Computed values

formula & space group & case & theory & remark & result & measured \\
\hline
KMnF3 & I4/mcm & - & PBEsol+U & not the ground state & largest spin moment on one atom 4.668 μB & KMnF3 (Pnma): ordered moment = 4.8 μB (for Mn, 10 K, neutron powder diffraction) \\
SnHgSeTe & No. 156 & - & rVV10 & - & density of states within about 0.2 eV of the Fermi level 0.253 states/eV per atom & - \\
Nb$_{2}$ScLuSi$_{2}$ & No. 11 & - & r2SCAN & - & density 6.701 g/cm³; mean distance to the nearest neighbour 2.750 Å & - \\
TaWAs2 & Imm2 & - & MACE-MPA-0 (machine-learned potential) & - & lowest optical phonon at the zone centre (negative if imaginary) 88.93 cm⁻¹ & - \\
Al$_{3}$InP$_{3}$Sb & No. 25 & -1% uniaxial strain parallel to [001] & MACE-MPA-0 (machine-learned potential) & - & volume 24.0 Å³/atom & - \\
Cu$_{8}$Ni$_{2}$RhRu & No. 139 & - & MACE-MPA-0 (machine-learned potential) & - & energy of formation 0.10 eV/atom & - \\
Si$_{5}$C$_{3}$ & No. 115 & with the lattice vectors of Ge$_{5}$C$_{3}$ & PBEsol & - & reflectance at 589 nm 31.93 %; refractive index at 589 nm 3.233; extinction coefficient at 589 nm 1.040; refractive index at 193 nm 1.192; extinction coefficient at 193 nm 2.652 & - \\
HfLa & No. 221 & - & r2SCAN & - & calculated band gap 0.00 eV & - \\